First-principles data

Task: estimate the PBE+U result for V4B6O15 (R3).
Answer: volume 12 Å³/atom

Task: estimate the PET-OMat-S (machine-learned potential) result for Hf2MoMnAl2 (Amm2) (+2% biaxial strain in the (010) plane).
Answer: energy relative to the unstrained cell 9.843 meV/atom and mean in-plane stress, positive in tension 4.631 GPa

Task: estimate the MACE-MPA-0 (machine-learned potential) result for fcc Co.
Answer: highest zone-centre vibration of the computed cell 230.3 cm⁻¹

Q: What does PBEsol give for monoclinic Ge3SiO8 (P2/m) (ε_biax = +2.4% in the (010) plane)?
A: The lattice constant a is 4.479 Å, the lattice constant b is 2.807 Å, the lattice constant c is 8.981 Å, the density is 5.500 g/cm³, the mean distance to the nearest neighbour is 1.853 Å and the shortest distance from O to its first shell of neighbours is 1.817 Å.

Q: What does r2SCAN give for orthorhombic Li2PNO2 (Cmc2_1) (ε_biax = +3% in the (010) plane)?
A: The lowest optical phonon at the zone centre (negative if imaginary) is 193.9 cm⁻¹, the mean electronic relative permittivity is 2.829 and the long-wavelength refractive index (mean over directions) is 1.682.

Task: estimate the PET-OMAD-S (machine-learned potential) result for trigonal CdHgZn2S4 (P3m1) (ε_biax = +3% in the (0001) plane).
Answer: energy relative to the unstrained cell 13.04 meV/atom and mean in-plane stress, positive in tension 3.050 GPa

Task: estimate the MACE-MPA-0 (machine-learned potential) result for rhombohedral Cu2SeP (R-3m).
Answer: formation energy 0.1 eV/atom

Q: What does PBE give for Ge3Sn (P-4m2) (remark: doubtful)?
A: The density of states within about 0.2 eV of the Fermi level is 0.067 states/eV per atom.

Experiment gives BeSO4 (I-4) a formation enthalpy of -288.05 kcal/mol (α, 298 K).
Q: What does PBEsol give for tetragonal BeSO4 (I-4)?
A: The formation energy is -1.9 eV/atom.

Q: What does PET-OMat-S+D3(BJ) (machine-learned potential) give for rhombohedral Ru4Ge3Si (R3) (ε_biax = +1% in the (0001) plane)?
A: The volume is 14 Å³/atom.

Q: What does GLLB-SC give for Ga3PAs2 (Cc) (+1.5% biaxial strain in the (010) plane)?
A: The hole mass (harmonic mean over directions) is 0.154 m_e.

Q: What does PBEsol give for orthorhombic PbZrO3 (Pnma) (remark: doubtful: it includes the strain energy of another functional's geometry)?
A: The energy relative to the Amm2 structure is -3.32 meV/atom.

Q: What does r2SCAN give for cubic MgMn3Cr4O12 (Im-3)?
A: The magnetic moment is 1.1 μB/atom.

Task: estimate the GLLB-SC result for monoclinic Ag3SnP7 (P2_1/m) (ε_biax = +3% in the (001) plane).
Answer: hole mass (harmonic mean over directions) 0.890 m_e

Q: What does MACE-MPA-0 (machine-learned potential) give for rhombohedral Zr2Ti2CN3 (R-3m)?
A: The formation energy is -1.5 eV/atom.

Task: estimate the r2SCAN result for tetragonal NaNb4O5F (P4/mmm) (ε_biax = -1% in the (001) plane).
Answer: volume 13 Å³/atom

Q: What does AM05 give for rhombohedral Li4In2GaAs (R-3m)?
A: The calculated band gap is 0.0 eV.

Q: What does PBEsol give for trigonal Al3Nb3C4 (P-3m1) (P = 5 GPa)?
A: The volume is 12 Å³/atom.

Task: estimate the SevenNet-l3i5 (machine-learned potential) result for WSeTe (P-6m2) (remark: doubtful: it includes the strain energy of another functional's geometry).
Answer: formation energy -0.3 eV/atom

Task: estimate the PET-OMat-S (machine-learned potential) result for hexagonal V3Fe3Sn2 (P-6m2) (uniaxial [0001] strain of +3%).
Answer: volume 15 Å³/atom

Task: estimate the PBEsol result for Ga2AlP3 (I-4m2) (+2% biaxial strain in the (110) plane, other dimensions held).
Answer: energy relative to the unstrained cell 9.013 meV/atom and mean in-plane stress, positive in tension 3.565 GPa

Q: What does PW91 give for monoclinic AlZrTaC3 (C2/c)?
A: The volume is 11 Å³/atom.

Q: What does LDA give for tetragonal CaNi2As2 (I4/mmm)?
A: The density of states within about 0.2 eV of the Fermi level is 0.514 states/eV per atom.

When unstrained HfSi (Pnma) is measured, the volume is 16.97 Å³/atom (diffraction).
Task: estimate the r2SCAN result for FeB-type HfSi (Pnma) (uniaxial [100] strain of +2%).
Answer: volume 17 Å³/atom